Crystal & Symmetry & Case & experimental value & Theory & Result \\
\hline
monoclinic Li2MnCr(PO4)2 & P2_1/m & - & - & r²SCAN+U & NN P–O separation 1.52 angstrom; NN Cr–O separation 2.03 angstrom; NN Li–O separation 2.10 angstrom; NN Mn–O separation 2.13 angstrom \\
cubic LiCoC4O4 & P-43m & - & - & hybrid DFT (HSE06) & calculated minimum direct energy gap 5.39 eV; calculated band gap with SOC 5.37 eV \\
monoclinic Mg16AuAl12 & Cm & - & - & DFT (r2SCAN) & single-crystal elastic constant C44 36.9 GPa; single-crystal elastic constant C55 24.3 GPa; single-crystal elastic constant C66 22.1 GPa; single-crystal elastic constant C15 -1.4 GPa; single-crystal elastic constant C25 0.1 GPa; single-crystal elastic constant C35 -2.4 GPa \\
Li2CdGe & Fm-3m & - & - & DFT (r2SCAN) & calculated bandgap energy 0.0 eV \\
orthorhombic RbVO2(SO4) & P2_12_12_1 & - & - & DFT (r2SCAN) & ratio of bulk modulus to shear modulus 2.53; speed of sound (longitudinal) 3.58 km s⁻¹; transverse sound velocity 1.82 km s⁻¹; Debye sound velocity v_D 2.04 km s⁻¹; Θ_D 246 K; minimum lattice contribution to the thermal conductivity 0.66 W m-1 K-1 \\
trigonal YCrPaO6 & P312 & - & - & DFT (r2SCAN) & density-of-states mass of conduction electrons 2.8 m0; conduction band effective density of states N_c at 300 K 1.2e+20 cm^-3; separation between the lowest conduction band and the next one of the same spin 1.47 eV; m_h 8.8 m0; effective hole mass for density of states calculations 16 m0; effective DOS N_v (T = 300 K) 1.6e+21 cm^-3 \\
trigonal SrPtGeO6 & P-31c & - & - & DFT (r2SCAN) & Bader volume averaged over Sr sites 17.7 Å^3; Bader volume averaged over Pt sites 11.6 Å^3; Bader volume averaged over Ge sites 6.1 Å^3; Bader volume averaged over O sites 14.4 Å^3 \\
rhombohedral Ti2N & R-3m & - & Ti2N (P42/mnm): formation enthalpy = -1.373 eV/atom (handbook value quoted as experimental) & DFT (r2SCAN) & E_form -1.4 eV per atom \\
cubic Au3Cd & Pm-3m & - & - & DFT (r2SCAN) & CIELAB lightness L* 84; a* (CIELAB colour) 9; CIELAB yellow-blue coordinate b* 9; CIELAB chroma 13 \\
cubic SmCu4Ag & F-43m & - & - & DFT (r2SCAN) & n(Sm 5d) per atom summed over filled states 2.7; occupied Sm 5d band centre relative to E_F -2.64 eV; n(Cu 3d) per atom summed over filled states 9.7; occupied Cu 3d band centre relative to E_F -3.04 eV; n(Ag 4d) per atom summed over filled states 9.8; occupied Ag 4d band centre relative to E_F -5.04 eV \\
rhombohedral CaLa2MnO6 & R-3 & - & - & r²SCAN+U & average on-site plus induced spin moment μ_s per Mn 3 μB \\
rhombohedral Rh2Cu2Zn3 & R-3m & - & - & DFT (r2SCAN) & Rh 4d projected DOS at the Fermi level (states/eV per Rh atom) 0.71; Cu 3d projected DOS at the Fermi level (states/eV per Cu atom) 0.13; Zn 3d projected DOS at the Fermi level (states/eV per Zn atom) 0.015 \\
orthorhombic Sr6MgZn5 & Cmmm & - & - & DFT (r2SCAN) & mean Bader charge on strontium atoms 1.21 e; mean Bader charge on magnesium atoms -0.66 e; mean Bader charge on zinc atoms -1.32 e \\
monoclinic Ca2MgRhO6 & C2/m & - & - & hybrid DFT (HSE06) & calculated minimum direct energy gap 1.30 eV \\
monoclinic SnPTe3 & Pc & - & - & r²SCAN+rVV10 & d_NN(P–P) 2.25 angstrom; NN P–Te separation 2.44 angstrom; NN Sn–Te separation 3.03 angstrom \\
cubic BaGeF6 & Fm-3m & - & - & DFT (r2SCAN) & NN Ge–F separation 1.80 angstrom; NN Ba–F separation 2.59 angstrom \\
Cu3Cr9Se16 & R3m & - & - & DFT (r2SCAN) & n(Cu 3d) per atom summed over filled states 9.7; occupied Cu 3d band centre relative to E_F -2.12 eV; n(Cr 3d) per atom summed over filled states 4.7; occupied Cr 3d band centre relative to E_F -2.16 eV; n(Se 4p) per atom summed over filled states 4.6; occupied Se 4p band centre relative to E_F -3.11 eV \\
hexagonal Y4GaC2S & P-6m2 & - & - & DFT (r2SCAN) & ε_2^inter(0.5 eV) 2.2; ε_2^inter(0.75 eV) 6.1; ε_2^inter(1 eV) 14; ε_2^inter(1.25 eV) 18; ε_2^inter(1.5 eV) 14; ε_2^inter(2 eV) 11 \\
hexagonal Sc6IrTe2 & P-62m & - & - & DFT (r2SCAN) & ρλ along the worst axis 50.0 ×10⁻¹⁶ Ω m²; current spin polarisation P 25 % \\
monoclinic Ni6AuZn2 & C2/m & - & - & DFT (r2SCAN) & Bader volume averaged over Ni sites 11.2 Å^3; Bader volume averaged over Au sites 17.5 Å^3; Bader volume averaged over Zn sites 10.7 Å^3 \\
tetragonal Ti6MoCo & I4/mmm & - & - & DFT (r2SCAN) & d(log moment)/d(log volume) 3.22; hydrostatic bulk modulus 117 GPa \\
rhombohedral AgCoSe2 & R3m & - & - & DFT (r2SCAN) & hole eff. mass (ab plane) 1.4 m0; hole eff. mass (c direction) 1.3 m0 \\
orthorhombic VIrGa & Cmcm & - & - & DFT (r2SCAN) & density of states at the Fermi level with spin-orbit coupling 0.51 per eV per atom \\
YGaSi & I41md & - & - & DFT (r2SCAN) & mean Bader charge on yttrium atoms 1.60 e; mean Bader charge on gallium atoms -0.66 e; mean Bader charge on silicon atoms -0.93 e \\
MgZn2MnS4 & I-42m & - & - & DFT (r2SCAN) & net magnetic moment μ 0.0 μB per atom \\
tetragonal La2Ni3AuGe4 & P-4m2 & - & - & DFT (r2SCAN) & main component V_zz of the EFG tensor at La 2.73 ×10²¹ V/m²; La quadrupolar asymmetry parameter η_Q 0.27; abs(C_Q) for La 13.6 MHz; La NQR frequency ν_NQR (highest line) 2.89 MHz \\
tetragonal CsBa2Mn2F11 & I4/mmm & - & - & r²SCAN+U & density-of-states mass of conduction electrons 8.1 m0; conduction band effective density of states N_c at 300 K 5.8e+20 cm^-3; separation between the lowest conduction band and the next one of the same spin 0.00 eV; m_h 18 m0; effective hole mass for density of states calculations 9.4 m0; effective DOS N_v (T = 300 K) 7.3e+20 cm^-3 \\
tetragonal Y2MgCu4Ga3 & P-4m2 & - & - & DFT (r2SCAN) & ε_2^inter(0.5 eV) 94; ε_2^inter(0.75 eV) 45; ε_2^inter(1 eV) 25; ε_2^inter(1.25 eV) 17; ε_2^inter(1.5 eV) 16; ε_2^inter(2 eV) 6.2 \\
tetragonal In4GaSn & P4/mmm & Mössbauer hyperfine parameters of 119Sn & - & DFT (r2SCAN) & isomer shift (IS) at the Sn site relative to CaSnO3 or SnO2 2.81 mm/s; electric quadrupole splitting at the tin nucleus -0.13 mm/s; main component V_zz of the EFG tensor at Sn 1.61 ×10²¹ V/m²; Sn quadrupolar asymmetry parameter η_Q 0.00 \\
hexagonal MnRhGe & P-62m & - & - & DFT (r2SCAN) & ε_2^inter(3 eV) 19; ε_2^inter(5 eV) 8.1 \\
MgNi2Ga5 & Immm & - & - & DFT (r2SCAN) & NN Ni–Ga separation 2.32 angstrom; NN Mg–Ni separation 2.86 angstrom \\
monoclinic Rb2USnS4 & P2/m & - & - & r²SCAN+rVV10 & unsigned on-site spin magnetic moment (U, w/ SOC) 1.81 μB \\